InAl4PN6 (space group P3m1) | LDA | density: 4.199 g/cm³ | mean distance to the nearest neighbour: 1.876 Å | lattice constant a: 3.207 Å | lattice constant c: 15.00 Å | mean distance from the P site to its first shell of neighbours: 1.712 Å
PtPdGeSi (space group Pmn21) | PBEsol | density: 10.86 g/cm³ | mean distance to the nearest neighbour: 2.448 Å | lattice constant a: 3.581 Å | lattice constant b: 5.696 Å | lattice constant c: 6.033 Å | mean distance from the Pd site to its 10 nearest neighbours: 2.696 Å
Au4MgGe (space group P-6m2) | PBE | density: 13.39 g/cm³ | mean distance to the nearest neighbour: 2.746 Å | lattice constant a: 4.716 Å | lattice constant c: 5.696 Å | mean distance from the Au site to its first shell of neighbours: 2.995 Å
TiO2 (space group P63/mmc) | PBEsol | density: 1.822 g/cm³ | mean distance to the nearest neighbour: 1.808 Å | lattice constant a: 5.907 Å | lattice constant c: 9.632 Å | mean distance from the Ti site to its 4 nearest neighbours: 1.808 Å; vs experiment: TiO2 (rutile, P42/mnm): density = 4260 kg/m³ (298 K)
TaNb5C6 (space group P-6m2) | r²SCAN | density: 8.570 g/cm³ | mean distance to the nearest neighbour: 2.270 Å | lattice constant a: 3.056 Å | lattice constant c: 17.19 Å | mean distance from the C site to its 6 nearest neighbours: 2.273 Å
KAlHf2O6 (space group P4/mmm) | r²SCAN | density: 6.593 g/cm³ | mean distance to the nearest neighbour: 2.151 Å | lattice constant a: 4.035 Å | lattice constant c: 8.031 Å | mean distance from the K site to its 20 nearest neighbours: 3.241 Å
Mn3Ge (space group Pm-3m) | PBEsol | density: 8.429 g/cm³ | mean distance to the nearest neighbour: 2.548 Å | lattice constant a: 3.603 Å | mean distance from the Mn site to its 12 nearest neighbours: 2.548 Å; vs experiment: a = 3.802 Å (powder, X-ray Rietveld refinement)
HfSi3O8 (space group C2/m) | PBE | density: 5.931 g/cm³ | mean distance to the nearest neighbour: 1.823 Å | lattice constant a: 8.651 Å | lattice constant b: 5.763 Å | lattice constant c: 4.392 Å | β of the conventional cell: 92.35 °
Pd (space group Fm-3m) | PBEsol | density: 12.12 g/cm³ | mean distance to the nearest neighbour: 2.742 Å | lattice constant a: 3.878 Å | mean distance from the Pd site to its 12 nearest neighbours: 2.742 Å; vs experiment: density = 12.02 g/cm³ (cubic, 293 K), a = 3.89 Å (fcc)
Sc4YInN6 (space group Pm) | PBEsol | density: 5.430 g/cm³ | mean distance to the nearest neighbour: 2.233 Å | lattice constant a: 5.610 Å | lattice constant b: 3.234 Å | lattice constant c: 7.880 Å | β of the conventional cell: 90.17 °
GeSiS2Se2 (space group P1), P1 ordering, 67% unlike pairs | r²SCAN | density: 3.529 g/cm³ | mean distance to the nearest neighbour: 2.200 Å
Sn2SiGeSe8 (space group Imm2) | PBEsol | density: 5.415 g/cm³ | mean distance to the nearest neighbour: 2.515 Å | lattice constant a: 8.768 Å | lattice constant b: 8.830 Å | lattice constant c: 7.684 Å | mean distance from the Se site to its first shell of neighbours: 2.592 Å
In3B5N8 (space group P3m1) | r2SCAN+D3(BJ) | density: 4.666 g/cm³ | mean distance to the nearest neighbour: 1.798 Å | lattice constant a: 2.642 Å | lattice constant c: 30.05 Å | mean distance from the In site to its first shell of neighbours: 2.268 Å
L12 TaRh3 | PBE | density: 13.79 g/cm³ | mean distance to the nearest neighbour: 2.752 Å | lattice constant a: 3.892 Å | mean distance from the Rh site to its 12 nearest neighbours: 2.752 Å; vs experiment: a = 3.86 Å
K2Be2AsBi (space group P-6m2) | PBEsol | density: 4.105 g/cm³ | mean distance to the nearest neighbour: 2.736 Å | lattice constant a: 4.103 Å | lattice constant c: 10.54 Å | mean distance from the Bi site to its 3 nearest neighbours: 2.369 Å
LiLaSn2O6 (space group P4/mmm) | PBE | density: 5.878 g/cm³ | mean distance to the nearest neighbour: 2.192 Å | lattice constant a: 4.050 Å | lattice constant c: 8.254 Å | mean distance from the Li site to its 12 nearest neighbours: 3.007 Å
ReVS3Se (space group P3m1) | PBE+D3(BJ) | density: 6.858 g/cm³ | mean distance to the nearest neighbour: 2.384 Å | lattice constant a: 3.147 Å | lattice constant c: 11.64 Å | mean distance from the Re site to its 6 nearest neighbours: 2.462 Å
YNbSe2Te2 (space group P-6m2) | PBE+D3(BJ) | density: 6.295 g/cm³ | mean distance to the nearest neighbour: 2.812 Å | lattice constant a: 3.855 Å | lattice constant c: 12.19 Å | mean distance from the Nb site to its 6 nearest neighbours: 2.824 Å
TiCo4Al8 (space group I4/mmm) | PBEsol | density: 4.791 g/cm³ | mean distance to the nearest neighbour: 2.484 Å | lattice constant a: 8.307 Å | lattice constant c: 5.017 Å | mean distance from the Ti site to its 20 nearest neighbours: 3.064 Å
AgCrO2 (space group C2/m) | PBE | density: 6.564 g/cm³ | mean distance to the nearest neighbour: 2.033 Å | lattice constant a: 5.112 Å | lattice constant b: 3.014 Å | lattice constant c: 6.508 Å | β of the conventional cell: 104.5 °; vs experiment: AgCrO2 (delafossite type, R-3m): density = 6.63 g/cm³
AlB2As3 (space group P-6m2) | PBE+D3(BJ) | density: 4.327 g/cm³ | mean distance to the nearest neighbour: 2.093 Å | lattice constant a: 3.382 Å | lattice constant c: 21.19 Å | mean distance from the As site to its 3 nearest neighbours: 2.153 Å
NaAgClI (space group P4/mmm) | PBEsol | density: 4.736 g/cm³ | mean distance to the nearest neighbour: 2.891 Å | lattice constant a: 4.088 Å | lattice constant c: 6.151 Å | mean distance from the Ag site to its 6 nearest neighbours: 2.952 Å
hcp Co (space group P63/mmc) | PBE | density: 9.044 g/cm³ | mean distance to the nearest neighbour: 2.475 Å | lattice constant a: 2.490 Å | lattice constant c: 4.029 Å | mean distance from the Co site to its 12 nearest neighbours: 2.483 Å; vs experiment: density = 8.86 g/cm³ (hexagonal, single crystal, 298 K), a = 2.51, c = 4.09 Å (hcp, 298 K)
As2S3 (space group R-3m) | PBE+D3(BJ) | density: 4.127 g/cm³ | mean distance to the nearest neighbour: 2.522 Å | lattice constant a: 3.600 Å | lattice constant c: 26.46 Å | mean distance from the As site to its 6 nearest neighbours: 2.576 Å; vs experiment: As2S3 (phase not stated): density = 3490 kg/m³, or 3.49 g/cm³
Lu4Ti3O12 (space group R-3) | PBE | density: 7.944 g/cm³ | mean distance to the nearest neighbour: 2.007 Å | lattice constant a: 5.398 Å | lattice constant c: 25.73 Å | mean distance from the Lu site to its first shell of neighbours: 2.411 Å
Pt3Sn7 (space group Im-3m) | r²SCAN | density: 10.32 g/cm³ | mean distance to the nearest neighbour: 2.808 Å | lattice constant a: 9.695 Å | mean distance from the Sn site to its first shell of neighbours: 2.957 Å
Zn2BiBr (space group R-3m) | r²SCAN | density: 7.016 g/cm³ | mean distance to the nearest neighbour: 2.871 Å | lattice constant a: 4.105 Å | lattice constant c: 20.42 Å | mean distance from the Bi site to its 6 nearest neighbours: 2.820 Å
MnP-type PdGe (space group Pnma) | PBEsol | density: 9.387 g/cm³ | mean distance to the nearest neighbour: 2.484 Å | lattice constant a: 5.711 Å | lattice constant b: 3.579 Å | lattice constant c: 6.198 Å | mean distance from the Pd site to its 10 nearest neighbours: 2.720 Å; vs experiment: a = 5.782, b = 3.481, c = 6.259 Å (diffraction, on the paper's own axes)
LiS (space group P-62m) | PBE | density: 1.912 g/cm³ | mean distance to the nearest neighbour: 2.368 Å | lattice constant a: 6.842 Å | lattice constant c: 5.013 Å | mean distance from the Li site to its 6 nearest neighbours: 2.611 Å
Ca2AgPb (space group Amm2) | PBEsol | density: 5.977 g/cm³ | mean distance to the nearest neighbour: 3.147 Å | lattice constant a: 4.952 Å | lattice constant b: 3.731 Å | lattice constant c: 11.88 Å | mean distance from the Pb site to its 9 nearest neighbours: 3.203 Å
SrCaSi (space group Pnma) | PBE | density: 2.837 g/cm³ | mean distance to the nearest neighbour: 3.118 Å | lattice constant a: 8.095 Å | lattice constant b: 4.936 Å | lattice constant c: 9.128 Å | mean distance from the Si site to its 9 nearest neighbours: 3.292 Å; vs experiment: a = 8.108, b = 4.944, c = 9.17 Å (single crystal, single-crystal X-ray diffraction, on the paper's own axes)
ZnGeO2 (space group C2/m) | rev-vdW-DF2 | density: 5.877 g/cm³ | mean distance to the nearest neighbour: 2.045 Å | lattice constant a: 4.426 Å | lattice constant b: 4.264 Å | lattice constant c: 10.19 Å | β of the conventional cell: 91.38 °